First-principles data

zincblende boron phosphide (#216) | GGA-PBEsol | V/N 11.6 Å3/atom [experiment: volume = 11.68 Å³/atom (diffraction)]
O3-lithium cobalt oxide | optB88-vdW (remark: without LO-TO splitting) | highest Γ-point phonon frequency 575 1/cm [experiment: highest zone-centre phonon = 595 cm⁻¹ (rhombohedral layered, Raman spectroscopy)]
Zn6SSe3Te2 (P3m1) | r²SCAN | V/N 24.1 Å3/atom
HfTi3Si3Ge (#6) | r²SCAN | density of electronic states g(E) within roughly 0.2 eV on either side of the Fermi level 0.273 states/eV per atom
HfTiS2Se2, sheet | GGA-PBEsol (remark: doubtful) | density of electronic states g(E) within roughly 0.2 eV on either side of the Fermi level 0.125 states/eV per atom
Pb2SeTe (#123) | PET-OMAD-S (machine-learned potential) | V/N 31.1 Å3/atom
Ti2WNiSi4 (#6), -2% (100) biaxial strain | MACE-MPA-0 (machine-learned potential) | strain energy E_s 7.671 meV atom⁻¹ | mean biaxial stress (tension positive) -4.424 GPa
WMoS4 (#187) | PET-OMat-S+D3(BJ) (machine-learned potential) (remark: without LO-TO splitting) | highest Γ-point phonon frequency 460 1/cm
Pb2Sn2TeSSe2 (#123), ε_biax = +1.5% in the (100) plane, all other strains zero | LDA | strain energy E_s 4.872 meV atom⁻¹ | mean biaxial stress (tension positive) 1.834 GPa
Ru7Co (#38), uniaxial [001] strain of -0.5% | GFN1-xTB (tight binding) | V/N 13.5 Å3/atom
WMoO4 (#8), P = 3 GPa | HSE06@PBE | calculated energy gap 1.59 eV
TaNbAsP (#44) | LDA (VWN) | density of electronic states g(E) within roughly 0.2 eV on either side of the Fermi level 0.172 states/eV per atom | ⟨v_F⟩ 3.214 10⁵ m/s
Ga3AsSb2 (#119) | GGA-PBEsol | minimum optical phonon frequency ω_min at the Γ point (imaginary modes negative) 50.07 1/cm
Sr2TiSnO6 (#123) | GGA-PBE | ΔH_f -2.64 eV/atom
RuCoNiSi6 (#156), uniaxial [11-20] strain of -1% | GGA-PBE | average transverse strain 0.365 %
In5PAs4 (#8), -3% (001) biaxial strain | r²SCAN | longest As–neighbour distance in the first coordination sphere 2.633 angstrom | out-of-plane strain normal to (001) 2.759 %